{"formula": "ordered Sn0.2Si0.8C", "sg": "P3m1, no. 156", "case": "point defect B_C (site 3 of 5), 1 out of 20", "xc": "DFT (PBEsol)", "cell length a [Å]": 3.180, "length of lattice vector c [Å]": 13.14, "average bond length at the dopant site (4 nearest neighbors) [Å]": 1.959, "lattice volume change on a per-atom basis [%]": 1.029}
{"formula": "ordered CdS0.2Se0.4Te0.4", "sg": "R3m, no. 160", "xc": "DFT (PBE)", "cell length a [Å]": 4.469, "length of lattice vector c [Å]": 54.79, "crystallographic density D_x [g/cm^3]": 5.295, "mean distance to the closest neighbouring atom [Å]": 2.702, "shortest nearest-neighbor distance [Å]": 2.563}
{"formula": "GaBNP", "sg": "P-6m2, no. 187", "case": "point defect S_N, 1 out of 9", "xc": "PBE+D3(BJ)", "cell length a [Å]": 3.220, "length of lattice vector c [Å]": 6.531, "average bond length at the dopant site (3 nearest neighbors) [Å]": 2.231, "lattice volume change on a per-atom basis [%]": -1.503}
{"formula": "Hf2Nb3WN6", "sg": "P3m1", "case": "Ta substituting for W, 1 in 4", "xc": "DFT (PBE)", "cell length a [Å]": 3.012, "length of lattice vector c [Å]": 16.78, "average bond length at the dopant site (6 nearest neighbors) [Å]": 2.203, "lattice volume change on a per-atom basis [%]": 0.139}
{"formula": "PbTiS2Se2", "sg": "P3m1, no. 156", "xc": "rev-vdW-DF2", "cell length a [Å]": 3.683, "length of lattice vector c [Å]": 11.88}
{"formula": "NiWO4 (nickel tungstate)", "sg": "P2/c, no. 13", "xc": "DFT (PBEsol)", "cell length a [Å]": 4.532, "unit cell dimension b [Å]": 5.625, "length of lattice vector c [Å]": 4.907, "crystallographic density D_x [g/cm^3]": 8.137, "mean distance to the closest neighbouring atom [Å]": 1.885, "interaxial angle β in the conventional cell [degrees]": 90.05, "measured": "a = 4.599, b = 5.664 Å (monoclinic wolframite, 300 K, powder XRD, on the paper's own axes)"}
{"formula": "fluorite-type nickel disilicide", "xc": "DFT (PBEsol)", "cell length a [Å]": 5.388, "crystallographic density D_x [g/cm^3]": 4.878, "mean distance to the closest neighbouring atom [Å]": 2.333, "shortest nearest-neighbor distance [Å]": 2.333, "measured": "a = 5.41 Å (C1 (CaF2 type)), density 4.8 g/cm³ (cubic, calculated from X-ray lattice constants)"}
{"formula": "Ge5Si", "sg": "P3m1, no. 156", "xc": "DFT (PBEsol)", "cell length a [Å]": 3.984, "length of lattice vector c [Å]": 9.718}
{"formula": "pyrite-type platinum diantimonide", "sg": "Pa-3, no. 205", "xc": "DFT (PBE)", "cell length a [Å]": 6.547, "crystallographic density D_x [g/cm^3]": 10.38, "mean distance to the closest neighbouring atom [Å]": 2.713, "shortest nearest-neighbor distance [Å]": 2.713, "measured": "a = 6.43 Å (300 K), density 10.97 g/cm³ (geversite, X-ray density)"}
{"formula": "Mo3NbS8", "sg": "P-6m2, no. 187", "xc": "PBE+D3(BJ)", "cell length a [Å]": 3.186, "length of lattice vector c [Å]": 23.98}
{"formula": "Ga2InSb3", "sg": "P3m1, no. 156", "case": "point defect Si_Sb (next to 1 Ga and 3 In), Si doping level: 8.33%", "xc": "DFT (PBEsol)", "cell length a [Å]": 4.374, "length of lattice vector c [Å]": 10.78, "average bond length at the dopant site (4 nearest neighbors) [Å]": 2.514, "lattice volume change on a per-atom basis [%]": -2.632}
{"formula": "Re2YSiC", "sg": "Cmcm, no. 63", "xc": "DFT (PBEsol)", "cell length a [Å]": 3.914, "unit cell dimension b [Å]": 10.79, "length of lattice vector c [Å]": 7.230, "crystallographic density D_x [g/cm^3]": 10.91, "mean distance to the closest neighbouring atom [Å]": 2.190, "mean nearest-neighbour (NN) distance of silicon for a coordination number of 6 [Å]": 2.468}
{"formula": "Ag3Mg", "sg": "Cmmm, no. 65", "case": "point defect In_Mg, 1 out of 8", "xc": "DFT (PBE)", "cell length a [Å]": 5.909, "unit cell dimension b [Å]": 8.114, "length of lattice vector c [Å]": 3.042, "average bond length at the dopant site (12 nearest neighbors) [Å]": 2.985, "lattice volume change on a per-atom basis [%]": 0.567}
{"formula": "Bi2SnMg", "sg": "R3m, no. 160", "case": "point defect Ga_Sn, 1 out of 7", "xc": "DFT (PBE)", "cell length a [Å]": 4.797, "length of lattice vector c [Å]": 23.00, "average bond length at the dopant site (4 nearest neighbors) [Å]": 2.860, "lattice volume change on a per-atom basis [%]": -0.537}
{"formula": "ordered HfSn0.5Si0.5O4", "sg": "I-4m2, no. 119", "case": "point defect Bi_Hf (4-fold site), 1 out of 4", "xc": "DFT (PBEsol)", "cell length a [Å]": 6.744, "length of lattice vector c [Å]": 6.440, "average bond length at the dopant site (4 nearest neighbors) [Å]": 2.151, "lattice volume change on a per-atom basis [%]": 3.163}
{"formula": "Cu2YLaSb4", "sg": "P4mm, no. 99", "case": "point defect Zr_La, 1 out of 4", "xc": "DFT (PBEsol)", "cell length a [Å]": 4.275, "length of lattice vector c [Å]": 9.816, "average bond length at the dopant site (12 nearest neighbors) [Å]": 3.202, "lattice volume change on a per-atom basis [%]": -2.304}